Relaxed structures from a DFT study of Ca on Sc's site in Sc2O3 (Ia-3)

They can include metastable forms and reference structures, such as a clean host or a free molecule. Learned potentials proposed many of the starting structures, and made any amorphous part.

A periodic cell (CaO48Sc31, charge +3), relaxed in DD-RSH-CAM with forces of up to 0.15 eV/Å left:
80
Lattice="0 0 -9.8336 0 9.8336 0 9.8336 0 0" pbc="T T T"
Sc 7.309 2.165 -9.806
Sc 2.742 7.568 -9.628
Ca 0.219 0.285 -9.459
O 3.487 1.258 -8.886
O 6.31 3.617 -8.89
O 1.49 6.059 -8.912
O 0.969 3.443 -8.57
O 6.105 0.97 -8.46
O 3.657 3.954 -8.456
O 8.586 5.836 -8.526
O 5.886 6.269 -8.544
O 4.111 8.441 -8.492
O 8.646 1.583 -8.409
O 1.46 8.638 -8.443
O 8.43 8.544 -8.101
Sc 0.197 7.157 -7.783
Sc 4.879 2.472 -7.705
Sc 2.184 4.831 -7.359
Sc 7.055 4.895 -7.381
Sc 2.862 9.797 -7.339
Sc 7.512 0.304 -7.214
Sc 9.818 2.53 -7.001
Sc 4.945 7.335 -6.992
O 8.752 8.401 -6.67
O 1.284 0.915 -6.4
O 8.563 4.018 -6.274
O 3.632 5.846 -6.286
O 3.989 1.365 -6.204
O 5.89 3.503 -6.212
O 0.972 6.307 -6.186
O 6.175 8.905 -6.241
O 1.41 3.626 -5.863
O 6.294 6.174 -5.882
O 8.502 1.335 -5.766
O 3.527 8.528 -5.81
Sc 2.526 2.158 -4.968
Sc 4.92 -0.001 -4.888
Sc 0.093 0.121 -4.904
Sc 7.392 2.836 -4.876
Sc 0.034 4.915 -4.901
Sc 4.929 4.889 -4.922
Sc 2.483 7.02 -4.868
Sc 7.25 7.683 -4.944
O 6.333 1.269 -3.976
O 3.568 3.615 -3.982
O 8.428 6.217 -3.992
O 8.51 8.877 -3.897
O 1.362 8.567 -3.794
O 1.018 1.434 -3.714
O 8.942 3.551 -3.627
O 3.992 6.28 -3.614
O 5.858 8.407 -3.588
O 3.68 0.969 -3.531
O 6.251 3.979 -3.519
O 1.279 5.896 -3.519
Sc 9.675 7.39 -2.929
Sc 4.986 2.458 -2.809
Sc 2.241 0.119 -2.53
Sc 2.835 4.905 -2.476
Sc 7.768 4.886 -2.469
Sc 7.052 9.726 -2.485
Sc 0.132 2.505 -2.174
Sc 4.913 7.325 -2.092
O 8.68 0.807 -1.518
O 1.336 3.977 -1.411
O 6.282 5.841 -1.366
O 9.006 9.223 -1.363
O 5.935 1.32 -1.32
O 4.033 3.508 -1.305
O 8.973 6.351 -1.301
O 3.454 8.793 -1.316
O 1.528 1.334 -1.099
O 8.497 3.528 -0.996
O 3.615 6.144 -0.937
O 6.256 8.499 -0.894
Sc 4.902 0.018 -0.011
Sc 2.522 2.804 -0.036
Sc 0.039 4.841 -0.032
Sc 4.963 4.867 -0.007
Sc 7.339 6.961 -0.033
